Simulation summary

1. TaTi2Mo3 (space group P4/mmm): r2SCAN theoretical band gap 0.00 eV
2. calcium pyroarsenate (Ca2As2O7) (space group C2/m), with the lattice vectors of Ca2Ta2O7: AM05 theoretical band gap 3.17 eV
3. ordered MgPbSe0.5Te1.5 (space group P-4m2): PBEsol theoretical band gap 0.97 eV
4. TaNi2Cu (space group P4/mmm): PBEsol theoretical band gap 0.00 eV
5. FrCsRhF5 (space group Pmmm): rMS-RPBEl theoretical band gap 0.61 eV
6. aluminum monoxycarbide (Al2CO) (space group R-3m), +3% equibiaxial strain in (11-20), other strain components zero: TPSS theoretical band gap 0.41 eV
7. CaAg3B (space group P-6m2), with the lattice vectors of CaPt3B: LDA (VWN) theoretical band gap 0.00 eV
8. sodium zinc arsenate (NaZnAsO4) (space group I-4), uniaxial strain ε = -2% along [100]: HSEsol theoretical band gap 4.91 eV
9. Sn3SSe5 (space group R3): r2SCAN+D3(BJ) theoretical band gap 1.05 eV; vs lab value: Sn3SSe5 (alloy, P-3m1): optical gap = 1.41 eV (300 K, piezoreflectance)
10. Al3PAsSb (space group C222_1), under an applied pressure of 4.5 GPa: DD-RSH-CAM theoretical band gap 1.75 eV
11. Sc3NbO (space group Pm-3m): LDA theoretical band gap 0.00 eV
12. monoclinic germanium arsenide: HSE06+D3(BJ) theoretical band gap 0.94 eV; vs lab value: band gap = 0.8 eV (monoclinic layered, single crystal, 77 K, scanning tunnelling spectroscopy)
13. Te2Se (space group R3m): LDA (remark: doubtful: the k-points may have missed a band edge, or a crossing of bands) theoretical band gap 0.26 eV
14. LN-type zinc metatitanate, under biaxial strain of -1.5% in the (0001) plane: HLE17 theoretical band gap 3.05 eV; vs lab value: unstrained ZnTiO3 (R-3): band gap = 3.1 eV
15. NaLi2AcP2 (space group P-3m1), under biaxial strain of -1.5% in the (0001) plane: HISS+SOC theoretical band gap 1.61 eV
16. NaPN2 (space group I-42d), with the lattice vectors of CuPN2: M06 theoretical band gap 6.84 eV
17. TiO3 (space group Cmcm): HSEsol+SOC theoretical band gap 3.83 eV
18. AlBN2 (space group P-4m2), -4.5% [100] uniaxial strain, lateral dimensions fixed: rVV10 theoretical band gap 2.32 eV
19. titanium orthosilicate (TiSiO4) (space group C222_1), with the lattice vectors of SnSiO4: HSE06 theoretical band gap 6.08 eV
20. CsAuS2 (space group P4/mbm), with the lattice vectors of RbAuS2: HSE06 theoretical band gap 1.87 eV
21. TiSeTe (space group P-3m1): LDA theoretical band gap 0.00 eV
22. silicon dioxide (SiO2) (space group C2): HSE06 theoretical band gap 7.53 eV; vs lab value: SiO2 (phase not stated): band gap = 9.0 eV (300 K)
23. AgAlTeSe (space group I2_12_12_1): HSE06 theoretical band gap 2.06 eV
24. BaCu4P2 (space group Cmmm): HSE06 theoretical band gap 0.00 eV
25. TaAgGe2 (space group P4/nmm): TM theoretical band gap 0.00 eV
26. Ca3SeC3 (space group P-6m2), -2.25% uniaxial strain along [0001], other dimensions held: HSE06 theoretical band gap 1.96 eV
27. Zr4AgGa (space group I422): HSE12s theoretical band gap 0.00 eV
28. BiPTe2IBr (space group Pm): B3PW91 theoretical band gap 1.24 eV
29. RuNi2Si3 (space group P4/mmm): r2SCAN theoretical band gap 0.00 eV
30. Li2CaThTe4 (space group P2/m): CAM-B3LYP theoretical band gap 4.33 eV
31. PtPd2Tl (space group C2/m): HSE12s theoretical band gap 0.00 eV
32. Mg2Pt6C (space group Fm-3m), with the lattice vectors of Mg2Rh6C: HSE06 theoretical band gap 0.00 eV